When Mg$_{2}$Ir$_{5}$GeB$_{2}$ [#127] is calculated with r²SCAN, the formation energy per atom is -0.55 eV per atom. We ran r²SCAN on Ba$_{2}$HfSiO$_{6}$ [#225] and found that its formation energy per atom is -3.28 eV per atom. We ran r²SCAN on BaHCl [P4/nmm] and found that its formation energy per atom is -1.86 eV per atom. When RbInBr$_{2}$ [#141] is calculated with r²SCAN+rVV10, the formation energy per atom is -1.32 eV per atom. We ran optB86b-vdW on Tl$_{3}$GaS$_{3}$ [#2] and found that its formation energy per atom is -0.53 eV per atom. We ran HSE06+D3 on UHg3Cl12 [#162] and found that its formation energy per atom is -1.14 eV per atom. We ran r²SCAN on lithium indium oxide [#166] and found that its formation energy per atom is -1.93 eV per atom. We ran r²SCAN on ThRhAs [P63/mmc] and found that its formation energy per atom is -1.32 eV per atom. When RhIrGa$_{2}$ [#123] is calculated with DFT-LDA, the formation energy per atom is -0.56 eV per atom. When 1T-platinum ditelluride is calculated with rev-vdW-DF2, the formation energy per atom is -0.38 eV per atom. In experiments on PtTe2 (P-3m1), the formation enthalpy is -81 kJ/mol (powder, 298.15 K, calorimetry). When RaPdP [P213] is calculated with GGA-PBEsol, the formation energy per atom is -0.91 eV per atom. When CaBeSi [P4/nmm] is calculated with r²SCAN+rVV10, the formation energy per atom is -0.36 eV per atom. We ran r²SCAN+rVV10 on LiNiN [#51] and found that its formation energy per atom is -0.16 eV per atom. We ran r²SCAN on Ni$_{6}$BC [#11] and found that its formation energy per atom is -0.07 eV per atom. We ran r²SCAN on Ac2PtGe [Amm2] and found that its formation energy per atom is -1.03 eV per atom. We ran r²SCAN on Pd$_{9}$B [#148] and found that its formation energy per atom is -0.13 eV per atom.